Simulation summary

Zr$_2$PdNi$_3$Al$_2$ (space group P3m1) by hybrid DFT (HSE06) (remark: doubtful: it includes the strain energy of another functional's geometry) → formation energy -0.7 eV per atom
Pd4PtSe (space group C2/m) by DFT-PBEsol → volume 15 Å³ per atom
Mn$_3$FeZn$_2$Al$_2$ (space group Fmmm) by AM05 (remark: doubtful: it includes the strain energy of another functional's geometry) → formation energy -0.1 eV per atom
CaMgC$_2$N$_4$ (space group R$\bar{3}$m) by DFT-PBEsol → bulk modulus 86 GPa
Mo$_3$Mg (space group Pm$\bar{3}$n) by DFT-PBEsol → volume 15 Å³ per atom
VNi$_3$ (space group P6$_3$/mmc) by HISS (remark: doubtful: a missing or small moment may come from starting with too little spin, or none) → volume 11 Å³ per atom; vs measured: VNi3 (I4/mmm): volume = 11.14 Å³/atom (diffraction)
Sr$_4$SiGe$_3$ (space group Cm) by DFT-PBEsol → elastic Debye temperature 282.7 K
CaAuF5 (space group P-1) by MVS → computed smallest direct gap 3.309 eV
Sn4C2TeSe (space group P-6m2), at 6 GPa by HISS → computed band gap 0.0 eV
wurtzite BeO (space group P63mc), -1.2% uniaxial strain along [1-100] by hybrid DFT (HSE06) → lattice constant a 2.666 Å, lattice constant c 4.370 Å, density 3.066 g/cm³, mean distance to the nearest neighbour 1.630 Å, shortest distance from Be to its first shell of neighbours 1.630 Å, longest distance from Be to its first shell of neighbours 1.649 Å; vs measured: unstrained BeO (P63mc): density = 3.01 g/cm³ (theoretical density); unstrained BeO (bromellite (zincite type), P63mc): a = 2.698, c = 4.377 Å (299 K, X-ray diffraction)
Ag$_4$Sn (space group R$\bar{3}$m) by DFT (r2SCAN) → volume 19 Å³ per atom
D1a WNi$_4$ by DFT (r2SCAN) → formation energy -0.1 eV per atom